First-principles data

compound, symmetry, method, volume [A^3/atom], lab value
niobium nitride Nb3N, "R-3c, No. 167", HISS, 15, -
titanium molybdenum silicide TiMo2Si6, "C222, No. 21", BEEF-vdW, 14, -
Y-Ru-Ni compound Y3RuNi2, "P4/mmm, No. 123", SevenNet-0 (machine-learned potential), 20, -
potassium aluminum oxide KAlO2, "P-3m1, No. 164", PET-MAD-S 1.6 (machine-learned potential), 11, "KAlO2 (Pbca): volume 14.35 Å³/atom (300 K, diffraction)"